Computed values

When a sheet of MoTe2 (-1.2% biaxial strain in its plane) is calculated with Stillinger-Weber (force field), the lowest optical phonon at the zone centre (negative if imaginary) is 116.7 cm⁻¹.

When sodium nitrite in Imm2, no. 44 (uniaxial strain ∥ [001]: +1.6%) is calculated with HSE06@PBE, the calculated band gap is 4.38 eV. In experiments on unstrained NaNO2 (Imm2), the optical gap is 3.22 eV (77 K, optical absorption onset).

We ran Stillinger-Weber (force field) on ZnCd₅Te₆ in P31m, no. 157 (biaxial ε∥ = +2%, (0001) plane) and found that its volume is 33.8 Å³/atom.

We ran GGA-PBEsol on orthorhombic perovskite cadmium metastannate (remark: doubtful: it includes the strain energy of another functional's geometry) and found that its formation energy is -1.48 eV/atom.

When NbTi3O8 in P2/m (-1% biaxial strain in the (010) plane) is calculated with GFN1-xTB (tight binding), the density of states within about 0.4 eV of the Fermi level is 0.338 states/eV per atom, the energy relative to the unstrained cell is 1.610 meV/atom and the mean in-plane stress, positive in tension is -2.402 GPa.

When Hf₂Zr₂Si₃Ge in Pm, no. 6 is calculated with GGA-PBEsol, the density of states within about 0.2 eV of the Fermi level is 0.262 states/eV per atom.

We ran PBEsol+D3 on ordered InSe₀.₇₅S₀.₂₅ in P3̄m1, no. 164 (17% unlike-species pairs, P3̄m1 ordering) and found that its mean electron effective mass is 0.09 m_e.

We ran DFT-LDA on Mo₃ReS₅Se₃ in P3m1, no. 156 (biaxial ε∥ = +1.6%, (0001) plane) and found that its net magnetic moment is 0.00 μB/atom.

We ran GGA-PBEsol on MgCd2O3 in P3m1 and found that its density is 5.543 g/cm³, its mean distance to the nearest neighbour is 2.089 Å, its lattice constant a is 3.485 Å, its lattice constant c is 16.93 Å and its mean distance from the Cd site to its 4 nearest neighbours is 2.177 Å.

We ran vdW-DF-cx on hcp elemental magnesium in P6₃/mmc, no. 194 and found that its lowest optical phonon at the zone centre (negative if imaginary) is 154.4 cm⁻¹.

We ran PW91 on Pd₂PtCo₃O₆ in C2/m, no. 12 (P = 2.5 GPa) and found that its density of states within about 0.4 eV of the Fermi level is 0.353 states/eV per atom.

We ran GGA-PBE on an isolated sheet of GeYSbTe₄ (remark: doubtful) and found that its electron affinity is 5.24 eV.